Computed values

According to r2SCAN, cubic Cu3MnSe4 [P-43m] has a CIELAB lightness of 57, a color coordinate a* of -13, a CIE 1976 b* coordinate of 0.00 and a chroma C* of 13.
According to r2SCAN, monoclinic CoNi2 [C2/m] has a volume per atom of 10.7 Å³ per atom.
According to r2SCAN+U, monoclinic Y2MnFeO6 [P21/c] has a ΔE to next VB (same spin) of 0.90 eV.
At the r2SCAN+rVV10 level, rhombohedral Bi2SbTe [R-3m] shows a number of electrons in occupied 5p states per Sb atom of 3.4, a normalized first moment of the occupied Sb 5p projected density of states about EF of -2.92 eV, a number of electrons in occupied 5s states per Te atom of 1.9, a normalized first moment of the occupied Te 5s projected density of states about EF of -11.62 eV, a number of electrons in occupied 5p states per Te atom of 4.2 and a normalized first moment of the occupied Te 5p projected density of states about EF of -3.24 eV.
At the r2SCAN+rVV10 level, triclinic PdSb2F12 [P-1] shows a single-crystal elastic constant C44 of 12.8 GPa, a single-crystal elastic constant C55 of 16.2 GPa, a single-crystal elastic constant C66 of 6.5 GPa, a single-crystal elastic constant C14 of -2.7 GPa, a single-crystal elastic constant C15 of -2.2 GPa and a single-crystal elastic constant C16 of -1.0 GPa.
At the r2SCAN+rVV10 level, tetragonal SrPbCdCl6 [P42nm] shows a Cl 3p-band center vs. VBM (occupied states) of -1.63 eV.
According to r2SCAN, hexagonal Nb4AlC2S [P-6m2] has a Bader partial charge averaged over Nb sites of 1.33 e, a Bader partial charge averaged over Al sites of -0.31 e, a Bader partial charge averaged over C sites of -1.88 e and a Bader partial charge averaged over S sites of -1.25 e.
According to r2SCAN, monoclinic Cu2Au2Zn7 [C2/m] has a ρλ figure of merit along the worst transport axis of 14.3 ×10⁻¹⁶ Ω m².
At the r2SCAN level, Ti6Ni5Ir [C2/m] shows a calculated band gap Eg of 0.00 eV.
According to r2SCAN, tetragonal NaTl2 [I4/mmm] has a CIELAB lightness of 86, a color coordinate a* of 1, a CIE 1976 b* coordinate of -6 and a chroma C* of 6.
According to r2SCAN, rhombohedral CuAu12Zn7 [R-3] has a Bader volume averaged over Cu sites of 12.8 Å^3, a Bader volume averaged over Au sites of 19.6 Å^3 and a Bader volume averaged over Zn sites of 12.4 Å^3.
According to r2SCAN, Au2Zn8Sn [C2/m] has a ρλ figure of merit along the worst transport axis of 12.4 ×10⁻¹⁶ Ω m².
At the r2SCAN with spin–orbit coupling level, cubic Cr4SnSe8 [F-43m] shows a net spin magnetization of 0.45 T.
According to r2SCAN, hexagonal Zr5AgGe3 [P63/mcm] has a number of electrons in occupied 4p states per Ge atom of 3.1 and a normalized first moment of the occupied Ge 4p projected density of states about EF of -2.76 eV.
At the r2SCAN level, rhombohedral Zr2MnZn16 [R3m] shows a single-crystal elastic constant C11 of 203 GPa, a single-crystal elastic constant C12 of 65.3 GPa, a single-crystal elastic constant C13 of 62.2 GPa, a single-crystal elastic constant C33 of 197 GPa, a single-crystal elastic constant C44 of 64.5 GPa and a single-crystal elastic constant C14 of -5.1 GPa.
According to r2SCAN, Gd3GaO [Pm-3m] has a bulk elastic modulus of 86 GPa.
According to r2SCAN+U, orthorhombic WO(PO4) [Pna21] has a hole mass along the b-axis of 1.7 m0, a m*h,∥c of 2.1 m0 and a hole mass along the a-axis of 23 m0.
At the r2SCAN level, tetragonal Ag2SiAs2 [I-42d] shows a mh* (ab plane) of 0.36 m0 and a m*h,∥c of 0.063 m0.
According to r2SCAN, C16H22Cl6F2N2Sn [P-1] has a r2SCAN band gap without spin-orbit coupling of 3.07 eV. When it is measured, the optical gap is 4.24 eV.
According to r2SCAN, tetragonal IrPtSi4 [I41/amd] has a Bader volume averaged over Ir sites of 23.0 Å^3, a Bader volume averaged over Pt sites of 23.3 Å^3 and a Bader volume averaged over Si sites of 11.8 Å^3.
According to r2SCAN+U, orthorhombic Cr2F7 [Imma] has a bulk elastic modulus of 35 GPa.
According to r2SCAN+U+rVV10, monoclinic NH4VO(PO4)·H2O [P21] has an E_hull of 19 meV per atom and a crystal density of 2.43 g cm⁻³.
According to r2SCAN, monoclinic Cs2Cu(SeO4)2·4H2O [P21/c] has a hole mass along the b-axis of 11 m0 and a hole mass along the a-axis of 21 m0.
According to r2SCAN, orthorhombic FeNi2 [Cmcm] has a magnetic polarization J of 1.56 T and a degree of spin polarisation at the Fermi energy of -55 %. As measured, FeNi2 (alloy, Fm-3m) has a saturation moment per atom of 1.444 μB (2 K, SQUID).
At the r2SCAN level, MgMn6Sn6 [P6/mmm] shows a calculated band gap with SOC of 0.00 eV.
According to r2SCAN, monoclinic CeP2 [P21/c] has a cerium 5d density of states at the Fermi energy per eV per cerium atom of 0.088, a cerium 4f density of states at the Fermi energy per eV per cerium atom of 0.79 and a phosphorus 3p density of states at the Fermi energy per eV per phosphorus atom of 0.030.
At the r2SCAN+rVV10 level, rhombohedral YIn3Te4 [R-3m] shows a single-crystal elastic constant C11 of 61.2 GPa, a single-crystal elastic constant C12 of 23.5 GPa, a single-crystal elastic constant C13 of 28.3 GPa, a single-crystal elastic constant C33 of 52.7 GPa, a single-crystal elastic constant C44 of 20.3 GPa and a single-crystal elastic constant C14 of -8.0 GPa.
At the r2SCAN level, hexagonal Eu5(PO4)3Cl [P63/m] shows a single-crystal elastic constant C11 of 122 GPa, a single-crystal elastic constant C12 of 39.9 GPa, a single-crystal elastic constant C13 of 58.0 GPa, a single-crystal elastic constant C33 of 159 GPa and a single-crystal elastic constant C44 of 41.2 GPa.
According to r2SCAN, orthorhombic EuNiAs2 [Cmcm] has an unsigned quadrupole coupling constant (QCC) of Ni of 7.86 MHz and a highest NQR transition frequency for Ni of 4.05 MHz.
According to r2SCAN, monoclinic RhP3O9 [Cc] has a P–O nearest-neighbor distance of 1.49 Å and a Rh–O nearest-neighbor distance of 2.00 Å.
According to r2SCAN+rVV10, tetragonal BaAgTe2Se4 [I-42m] has an Im ε_inter at ħω = 0.5 eV of 61, an Im ε_inter at ħω = 0.75 eV of 32, an Im ε_inter at ħω = 1 eV of 15, an Im ε_inter at ħω = 1.25 eV of 9.9, an Im ε_inter at ħω = 1.5 eV of 6.8 and an Im ε_inter at ħω = 2 eV of 5.7.
According to r2SCAN, monoclinic LaHfCuAs3 [P21/m] has a Bader volume averaged over La sites of 22.2 Å^3, a Bader volume averaged over Hf sites of 14.1 Å^3, a Bader volume averaged over Cu sites of 13.4 Å^3 and a Bader volume averaged over As sites of 28.5 Å^3.